| Crystal | Symmetry | System | Theory | Remark | Result | expt. |
|---|---|---|---|---|---|---|
| SrPbCl₄ | R3̄m | +3% uniaxial strain along [11-20] | PBE | - | lowest optical phonon at the zone centre (negative if imaginary) 28.99 cm⁻¹; mean electronic relative permittivity 3.658; long-wavelength refractive index (mean over directions) 1.913 | - |
| Ba₂SbTaO₆ | Fm3̄m | at 10 GPa | PBE | - | theoretical band gap 1.43 eV | - |
| Ga₅AlP₆ | Cm | - | PBE | - | density 3.723 g/cm³; mean distance to the nearest neighbour 2.380 Å; lattice constant a 14.44 Å; lattice constant b 3.885 Å; lattice constant c 9.277 Å; β of the conventional cell 105.8 ° | - |
| Cs₂AuBiBr₆ | P4/mmm | at 3 GPa | WC | doubtful | density of states within about 0.2 eV of the Fermi level 0.143 states/eV per atom | - |
| cubic InN | - | - | SevenNet-0 (machine-learned potential) | - | volume 16.2 Å³ per atom | InN (P63mc): volume = 15.39 Å³/atom (diffraction) |
| GeSi7 | P-4m2 | -2% biaxial strain in the (001) plane | PBE0 | - | theoretical band gap 1.59 eV | - |
| WTiCSi | R3m | - | MACE-MPA-0 (machine-learned potential) | - | elastic constant C44 62.23 GPa; Poisson's ratio (Hill average) 0.320; longitudinal speed of sound in a polycrystal 5.738 km/s; transverse speed of sound in a polycrystal 2.954 km/s; elastic Debye temperature 420.2 K | - |
| TiMo₃Se₈ | Imm2 | - | GFN1-xTB (tight binding) | doubtful: it relaxed to a cell whose proportions differ from the given one's by over 8% | volume 20.1 Å³ per atom | - |
| ordered Mg₀.₅Zn₀.₅O | R3̄m | - | PBEsol | without LO-TO splitting | highest zone-center phonon frequency 535 cm⁻¹ | - |
| TiTa₅Al₂C₄ | P3m1 | - | PET-MAD-S 1.6 (machine-learned potential) | without LO-TO splitting | highest zone-center phonon frequency 662 cm⁻¹ | - |
| Mg4S2SeTe | Imma | Imma order with 62% unlike pairs | HSE06@PBE | - | theoretical band gap 1.52 eV | - |
| PbSi₅ | P3m1 | - | PBEsol | - | density 4.240 g/cm³; mean distance to the nearest neighbour 2.393 Å; lattice constant a 3.986 Å; lattice constant c 9.894 Å; mean distance from the Pb site to its 4 nearest neighbours 2.587 Å | - |
| trigonal Te | P3121 | - | PBE+D3(BJ) | - | lowest optical phonon at the zone centre (negative if imaginary) 82.26 cm⁻¹ | - |
| ordered CdS₀.₅Se₀.₅ | R3m | +1.5% biaxial strain in the (0001) plane, other dimensions held | PBE+D3 | - | hole mass (harmonic mean over directions) 0.200 m_e; energy relative to the unstrained cell 4.486 meV/atom; mean in-plane stress, positive in tension 1.698 GPa | - |
| ordered HgTe₀.₂₅Se₀.₇₅ | P4̄3m | - | PBEsol | - | bulk modulus 49 GPa | - |
| ordered Al₀.₅Ga₀.₅P | P4̄m2 | -1.5% uniaxial strain along [110] | PBE | - | lowest optical phonon at the zone centre (negative if imaginary) 121.6 cm⁻¹ | - |